{"compound": "BaO₆SrTi₂", "space_group": "Fm3̄m", "method": "r²SCAN+D3(BJ)-ATM", "cell volume per atom [Å³/atom]": 12.3}
{"compound": "AlGa₂Pt₂Zn₂", "space_group": "R3̄m", "method": "PET-MAD-S 1.6 (machine-learned potential)", "cell volume per atom [Å³/atom]": 15.5}
{"compound": "AlGaN₃Sc", "space_group": "I4mm", "method": "DFT-PBEsol", "cell volume per atom [Å³/atom]": 9.7}
{"compound": "NiIn2", "space_group": "Fm-3m", "method": "SevenNet-0 (machine-learned potential)", "cell volume per atom [Å³/atom]": 19.9}
{"compound": "Zn7Rh2", "space_group": "P-31m", "method": "DFT (r2SCAN)", "cell volume per atom [Å³/atom]": 13.9}
{"compound": "Al₆ScY", "space_group": "P6̄m2", "method": "PET-OMat-S (machine-learned potential)", "cell volume per atom [Å³/atom]": 18.6}
{"compound": "AsCuNa₅Sb", "space_group": "R3m", "method": "PET-MAD-S 1.6 (machine-learned potential)", "cell volume per atom [Å³/atom]": 24.3}
{"compound": "HfZrTiTeS5", "space_group": "P1", "method": "rVV10", "cell volume per atom [Å³/atom]": 23.8}
{"compound": "AuPd₂Zn", "space_group": "P4/mmm", "method": "PET-OMAD-S (machine-learned potential)", "cell volume per atom [Å³/atom]": 14.8}
{"compound": "Cd₃Se₂Te", "space_group": "P3m1", "system": "ε_biax = -1.5% in the (0001) plane", "method": "DFT (r2SCAN)", "cell volume per atom [Å³/atom]": 30.4}
{"compound": "BaO₉Sr₂Y₄", "space_group": "R3", "method": "DFT-PBEsol", "cell volume per atom [Å³/atom]": 16.1}
{"compound": "Ag₃Ca₂Sc", "space_group": "P4/mmm", "method": "PET-OMAD-S (machine-learned potential)", "cell volume per atom [Å³/atom]": 22.4}
{"compound": "B₂CoMn₃", "space_group": "Fmm2", "method": "DFT-PBEsol", "cell volume per atom [Å³/atom]": 8.5}
{"compound": "Cs₃Rb₅S₄", "space_group": "Pm", "method": "PET-OMAD-S (machine-learned potential)", "cell volume per atom [Å³/atom]": 36.1}
{"compound": "CsMgSbBr6", "space_group": "P312", "system": "at 6 GPa", "method": "DFT (r2SCAN)", "cell volume per atom [Å³/atom]": 30.6}
{"compound": "PbSe₂Sr", "space_group": "P4/mmm", "method": "PET-OMat-S (machine-learned potential)", "cell volume per atom [Å³/atom]": 30.7}
{"compound": "I₄MgRb₂", "space_group": "I4/mmm", "method": "BLYP", "cell volume per atom [Å³/atom]": 48.9}
{"compound": "Ir₂Pt", "space_group": "P3̄m1", "method": "hybrid DFT (HSE06)", "cell volume per atom [Å³/atom]": 14.4}
{"compound": "Cs2Al2SeS3", "space_group": "Pm", "method": "DFT (r2SCAN)", "cell volume per atom [Å³/atom]": 35.6}
{"compound": "wurtzite ZnTe", "space_group": "P63mc", "method": "bond-order (force field)", "cell volume per atom [Å³/atom]": 27.4, "experiment": "volume = 27.59 Å³/atom (diffraction)"}
{"compound": "Si₇Sn", "space_group": "P3m1", "system": "uniaxial [11̄00] strain of -1.6%", "method": "DFT-PBEsol", "cell volume per atom [Å³/atom]": 21.4}
{"compound": "AsMgNaO₄", "space_group": "I4̄", "system": "at 20 GPa", "method": "PET-OMat-S (machine-learned potential)", "cell volume per atom [Å³/atom]": 11.6}
{"compound": "As₂Fe₃Ni₃Sb", "space_group": "P6̄2m", "method": "SevenNet-0 (machine-learned potential)", "remark": "not the ground state", "cell volume per atom [Å³/atom]": 13.7}
{"compound": "LaNa₂S₃ScSe", "space_group": "Pm", "system": "ε_biax = +1% in the (010) plane", "method": "r²SCAN+rVV10", "cell volume per atom [Å³/atom]": 23.6}
{"compound": "HfTa3P2", "space_group": "I4mm", "method": "DFT-PBEsol", "cell volume per atom [Å³/atom]": 16.1}
{"compound": "AgInO₈Te₂", "space_group": "C2/m", "system": "ε_biax = -1.5% in the (001) plane", "method": "hybrid DFT (HSE06)", "cell volume per atom [Å³/atom]": 17.1}
{"compound": "Mo₃SSe₅", "space_group": "P3m1", "method": "GFN1-xTB (tight binding)", "remark": "doubtful: it relaxed to a cell whose proportions differ from the given one's by over 8%", "cell volume per atom [Å³/atom]": 19.9}
{"compound": "AgBiMg", "space_group": "P4/nmm", "method": "WC", "cell volume per atom [Å³/atom]": 23.5}
{"compound": "Cu₂GaInTe₄", "space_group": "I4̄", "system": "at 8 GPa", "method": "hybrid DFT (HSE06)", "cell volume per atom [Å³/atom]": 25.9}
{"compound": "Si₄Ta₄TiZr₃", "space_group": "I4mm", "method": "PET-OMat-S (machine-learned potential)", "cell volume per atom [Å³/atom]": 17.9}
{"compound": "Cu₂IrMg", "space_group": "P4/mmm", "method": "DFT (LDA)", "cell volume per atom [Å³/atom]": 12.7}
{"compound": "GaNi₂Zn", "space_group": "Fm3̄m", "method": "hybrid DFT (HSE06)", "cell volume per atom [Å³/atom]": 11.9}